DFT results

ZnK4Sb2 (R-3m) by r2SCAN0 -> calculated max. energy gap near E_F 2.373 eV, calculated gap between the highest occupied and lowest unoccupied levels 2.373 eV
wolframite-type scandium tantalate, oxygen-site bromine (next to 2 Sc and 1 Ta), substituted fraction x = 1/16 by CAM-B3LYP (remark: doubtful) -> calculated max. energy gap near E_F 4.747 eV
Li2BrI (Cm) by PBE0 -> calculated max. energy gap near E_F 5.984 eV, calculated gap between the highest occupied and lowest unoccupied levels 5.984 eV
LiMnPO4 (LMP) (Cmcm), manganese-site iron, substituted fraction x = 1/4 by DD-RSH-CAM (remark: not the ground state; doubtful) -> calculated max. energy gap near E_F 6.736 eV
IrSr4O6 (R-3c), iridium-site manganese, substituted fraction x = 1/4 by DFT (r2SCAN) -> calculated max. energy gap near E_F 1.464 eV, calculated gap between the highest occupied and lowest unoccupied levels 0.000 eV
PdF4 (palladium tetrafluoride) (I4_1md), palladium-site iridium, substituted fraction x = 1/8 by HISS -> calculated max. energy gap near E_F 2.228 eV, calculated gap between the highest occupied and lowest unoccupied levels 2.228 eV, total spin magnetic moment of the cell 1 Bohr magnetons, maximum atom-resolved spin moment 0.614 Bohr magnetons
alpha-Ga4GeO8, gallium-site mercury (6-fold site), substituted fraction x = 1/8 by hybrid DFT (HSE06) (remark: doubtful: a hybrid seldom loses a moment, so this one has probably kept a false state from its start) -> calculated max. energy gap near E_F 2.191 eV, calculated gap between the highest occupied and lowest unoccupied levels 0.000 eV, total spin magnetic moment of the cell 0.000 Bohr magnetons, maximum atom-resolved spin moment 0.000 Bohr magnetons
Si2N2O (Cmc21) by DD-r2SCANH -> calculated max. energy gap near E_F 8.010 eV, calculated gap between the highest occupied and lowest unoccupied levels 8.010 eV
B1 yttrium mononitride, yttrium-site strontium, 12.5% Sr doping by DFT (r2SCAN) -> calculated max. energy gap near E_F 0.748 eV, calculated gap between the highest occupied and lowest unoccupied levels 0.000 eV [measured: undoped YN (Fm-3m): band gap = 1.5 eV]
In3Sc4N7 (Imm2), indium-site aluminum (site 3 of 3), substituted fraction x = 1/6 by DFT (PBEsol) -> calculated max. energy gap near E_F 1.035 eV, calculated gap between the highest occupied and lowest unoccupied levels 1.035 eV
pyrite-type GeN2, germanium-site sulfur, substituted fraction x = 1/8 by TASK -> calculated max. energy gap near E_F 1.792 eV, calculated gap between the highest occupied and lowest unoccupied levels 1.792 eV
Mg7PTe8 (Fmm2), close pair by DFT (r2SCAN) -> calculated max. energy gap near E_F 0.905 eV, calculated gap between the highest occupied and lowest unoccupied levels 0.905 eV
BiGaIr2Nb2 (Fdd2), iridium-site palladium, substituted fraction x = 1/8 by hybrid DFT (HSE06) -> calculated max. energy gap near E_F 1.017 eV, calculated gap between the highest occupied and lowest unoccupied levels 0.000 eV
YSrBS4 (P2_1/m), boron-site beryllium, substituted fraction x = 1/4 by DFT (PBEsol) -> calculated max. energy gap near E_F 1.274 eV, calculated gap between the highest occupied and lowest unoccupied levels 0.000 eV
SnGeO4 (Cmmm) by hybrid DFT (HSE06) -> calculated max. energy gap near E_F 2.974 eV, calculated gap between the highest occupied and lowest unoccupied levels 2.974 eV
chalcopyrite zinc tin arsenide (I-42d), zinc-site manganese, substituted fraction x = 1/8 by HISS -> calculated max. energy gap near E_F 1.048 eV, calculated gap between the highest occupied and lowest unoccupied levels 1.048 eV, total spin magnetic moment of the cell 5 Bohr magnetons, maximum atom-resolved spin moment 4.527 Bohr magnetons [measured: undoped ZnSnAs2 (chalcopyrite, I-42d): band gap = 0.73 eV (300 K)]
HgB2SnO6 (R-3) by hybrid DFT (HSE06) -> calculated max. energy gap near E_F 3.503 eV, calculated gap between the highest occupied and lowest unoccupied levels 3.503 eV
Ga8P7As (Cm), neutral Ga vacancy (site 3 of 8), 32-atom cell by hybrid DFT (HSE06) -> calculated max. energy gap near E_F 1.733 eV, calculated gap between the highest occupied and lowest unoccupied levels 0.000 eV
SnGe9Si2 (P-4m2) by r2SCANh -> calculated max. energy gap near E_F 0.746 eV, calculated gap between the highest occupied and lowest unoccupied levels 0.746 eV
Sn3GeSi6 (Cm), neutral germanium-on-silicon antisite defect (site 1 of 6), 30 atoms per supercell by HISS -> calculated max. energy gap near E_F 0.607 eV, calculated gap between the highest occupied and lowest unoccupied levels 0.607 eV
Bi4As2S3 (P-3m1), arsenic-site germanium, substituted fraction x = 1/8 by rVV10 -> calculated max. energy gap near E_F 0.330 eV, calculated gap between the highest occupied and lowest unoccupied levels 0.000 eV
AlLiK2H6 (Fm-3m), potassium-site barium, substituted fraction x = 1/8 by hybrid DFT (HSE06) -> calculated max. energy gap near E_F 3.308 eV, calculated gap between the highest occupied and lowest unoccupied levels 0.000 eV
AuLaS2 (Pmma), neutral gold-on-lanthanum antisite defect, 32 atoms per supercell by r2SCAN+D4 -> calculated max. energy gap near E_F 1.149 eV, calculated gap between the highest occupied and lowest unoccupied levels 0.000 eV
stishovite (silicon dioxide), oxygen-site hydrogen, 6.25% H doping by DD-RSH-CAM -> calculated max. energy gap near E_F 5.448 eV, calculated gap between the highest occupied and lowest unoccupied levels 2.937 eV, total spin magnetic moment of the cell 1 Bohr magnetons, maximum atom-resolved spin moment 0.216 Bohr magnetons [measured: undoped SiO2 (P42/mnm): optical gap = 8.75 eV (single crystal, 290 K, optical absorption threshold)]
α-magnesium sesquicarbide, magnesium-site bismuth, substituted fraction x = 1/16 by hybrid DFT (HSE06) -> calculated max. energy gap near E_F 1.242 eV, calculated gap between the highest occupied and lowest unoccupied levels 0.000 eV
ScO2 (scandium dioxide) (C2/m), oxygen-site selenium (next to 4 Sc), substituted fraction x = 1/16 by GW (G₀W₀@r2SCAN) -> calculated max. energy gap near E_F 4.864 eV, calculated gap between the highest occupied and lowest unoccupied levels 4.864 eV
NbOBrI2 (C2/m), niobium-site molybdenum, substituted fraction x = 1/6 by CAM-B3LYP -> calculated max. energy gap near E_F 3.672 eV, calculated gap between the highest occupied and lowest unoccupied levels 3.672 eV, total spin magnetic moment of the cell 1 Bohr magnetons
Na2GeS3 (P2_1/c), sulfur-site tellurium (5-fold site), substituted fraction x = 1/12 by hybrid DFT (HSE06) -> calculated max. energy gap near E_F 3.209 eV, calculated gap between the highest occupied and lowest unoccupied levels 3.209 eV
GaRbSbH (P3m1), neutral gallium-on-antimony antisite defect, 36 atoms per supercell by hybrid DFT (HSE06) -> calculated max. energy gap near E_F 0.976 eV, calculated gap between the highest occupied and lowest unoccupied levels 0.976 eV
CaH2O2-II, neutral vacancy on the hydrogen sublattice (site 2 of 2), 40 atoms per supercell by DFT (r2SCAN) (remark: doubtful) -> calculated max. energy gap near E_F 3.599 eV
BiTlAg2Cl6 (R3) by hybrid DFT (HSE06) -> calculated max. energy gap near E_F 3.975 eV, calculated gap between the highest occupied and lowest unoccupied levels 3.975 eV
Hg2Cd2STe3 (Pmm2), neutral mercury-on-cadmium antisite defect (next to 2 S and 2 Te), 32 atoms per supercell by r2SCAN0 -> calculated max. energy gap near E_F 1.401 eV, calculated gap between the highest occupied and lowest unoccupied levels 1.401 eV